DFT results

Compound	Space group	Case	Method	Result	measured
Pd2MnGa	Fm-3m	at 5 GPa	PBEsol	unit-cell parameter a 6.043 Å; ρ 10.16 g/cm^3; average nearest-neighbor distance ⟨dNN⟩ 2.617 Å; shortest Mn–X distance (X in the first shell) 2.617 Å; largest Mn–ligand distance in the first coordination shell 2.617 Å; volume change -2.674 %	Pd2MnGa (Fm-3m) at ambient pressure: a = 6.164 Å (130 K, powder X-ray diffraction)
X2-yttrium oxyorthosilicate	-	-	r²SCAN	unit-cell parameter a 14.44 Å; cell length b 6.740 Å; lattice constant c 10.43 Å; ρ 4.423 g/cm^3; average nearest-neighbor distance ⟨dNN⟩ 1.845 Å; conventional unit cell angle β 122.2 degrees	a = 14.406, b = 6.728, c = 10.421 Å (diffraction, on the paper's own axes), density = 4490 kg/m³ (I2/a setting)
demicheleite-(Br) (BiSBr)	Pnma	-	r2SCAN+D3(BJ)	unit-cell parameter a 8.235 Å; cell length b 4.060 Å; lattice constant c 9.856 Å; ρ 6.469 g/cm^3; average nearest-neighbor distance ⟨dNN⟩ 2.748 Å; shortest Bi–X distance (X in the first shell) 2.606 Å	a = 8.02, b = 4.01, c = 9.7 Å (diffraction, on the paper's own axes), density = 6.83 g/cm³ (298 K, X-ray)
Cu2HgGeS3Se	Cm, monoclinic	-	PBEsol	unit-cell parameter a 7.851 Å; cell length b 7.838 Å; lattice constant c 6.575 Å; ρ 5.850 g/cm^3; average nearest-neighbor distance ⟨dNN⟩ 2.320 Å; conventional unit cell angle β 126.1 degrees	-
Sr4NbSb3O14	Cm, monoclinic	-	PBEsol	unit-cell parameter a 27.45 Å; cell length b 3.955 Å; lattice constant c 5.683 Å; ρ 5.559 g/cm^3; average nearest-neighbor distance ⟨dNN⟩ 2.045 Å; conventional unit cell angle β 90.03 degrees	-
Ca3LaRh4Sn8	Cm, monoclinic	-	r²SCAN	unit-cell parameter a 8.773 Å; cell length b 14.96 Å; lattice constant c 5.934 Å; ρ 7.434 g/cm^3; average nearest-neighbor distance ⟨dNN⟩ 2.810 Å; conventional unit cell angle β 111.7 degrees	-
HgPbZn2Te4	C2/m, monoclinic	-	r²SCAN	unit-cell parameter a 14.35 Å; cell length b 4.228 Å; lattice constant c 7.292 Å; ρ 7.986 g/cm^3; average nearest-neighbor distance ⟨dNN⟩ 2.925 Å; conventional unit cell angle β 99.70 degrees	-
C5H3I2N	Fmm2, orthorhombic	-	HSE06+D3	unit-cell parameter a 6.998 Å; cell length b 17.26 Å; lattice constant c 6.223 Å; ρ 2.923 g/cm^3; average nearest-neighbor distance ⟨dNN⟩ 1.332 Å; shortest C–X distance (X in the first shell) 1.080 Å	a = 6.804, b = 17.011, c = 6.196 Å (148 K, diffraction, on the paper's own axes)
Ag2SnSe3	Cmc21, orthorhombic	-	r²SCAN	unit-cell parameter a 12.79 Å; cell length b 7.444 Å; lattice constant c 7.031 Å; ρ 5.669 g/cm^3; average nearest-neighbor distance ⟨dNN⟩ 2.569 Å; shortest Ag–X distance (X in the first shell) 2.632 Å	Ag2SnSe3 (cubic): density = 7.05 g/cm³ (synthesized at 6.5 GPa and 1000 C, X-ray density)
Mo3Ru3AgAl	Pmm2, orthorhombic	-	r²SCAN	unit-cell parameter a 4.890 Å; cell length b 4.998 Å; lattice constant c 4.873 Å; ρ 10.12 g/cm^3; average nearest-neighbor distance ⟨dNN⟩ 2.457 Å; shortest Al–X distance (X in the first shell) 2.612 Å	-
LaPtPd2Ga2	Cmmm, orthorhombic	-2.4% equibiaxial strain in (010)	r²SCAN	unit-cell parameter a 5.495 Å; cell length b 9.954 Å; lattice constant c 3.904 Å; ρ 10.67 g/cm^3; average nearest-neighbor distance ⟨dNN⟩ 2.646 Å; shortest Ga–X distance (X in the first shell) 2.524 Å	-
palladium monotelluride	Fm-3m, cubic	-	r²SCAN	unit-cell parameter a 5.570 Å; ρ 8.993 g/cm^3; average nearest-neighbor distance ⟨dNN⟩ 2.785 Å; shortest Pd–X distance (X in the first shell) 2.785 Å; largest Pd–ligand distance in the first coordination shell 2.785 Å	PdTe (kotulskite, nickeline type, P63/mmc): density = 9.18 g/cm³
ZrTiSe2S2	P2/m	-	HSE06+D3	unit-cell parameter a 6.108 Å; cell length b 3.598 Å; lattice constant c 6.223 Å; ρ 4.386 g/cm^3; average nearest-neighbor distance ⟨dNN⟩ 2.492 Å; conventional unit cell angle β 91.67 degrees	-
C16H24B2P2	P-1	-	r2SCAN+D3(BJ)	unit-cell parameter a 6.667 Å; cell length b 7.567 Å; lattice constant c 8.978 Å; ρ 1.221 g/cm^3; average nearest-neighbor distance ⟨dNN⟩ 1.155 Å; shortest P–X distance (X in the first shell) 1.804 Å	a = 6.761, b = 7.616, c = 9.075 Å (single crystal, 99 K, single-crystal X-ray diffraction, on the paper's own axes)
SnGe4C	Cm	-	r²SCAN	unit-cell parameter a 12.82 Å; cell length b 3.823 Å; lattice constant c 5.494 Å; ρ 5.725 g/cm^3; average nearest-neighbor distance ⟨dNN⟩ 2.208 Å; conventional unit cell angle β 114.8 degrees	-
CdSnP2	P-4m2	-	r²SCAN	unit-cell parameter a 4.115 Å; lattice constant c 6.016 Å; ρ 4.777 g/cm^3; average nearest-neighbor distance ⟨dNN⟩ 2.544 Å	CdSnP2 (chalcopyrite, I-42d): density = 4.853 g/cm³ (X-ray)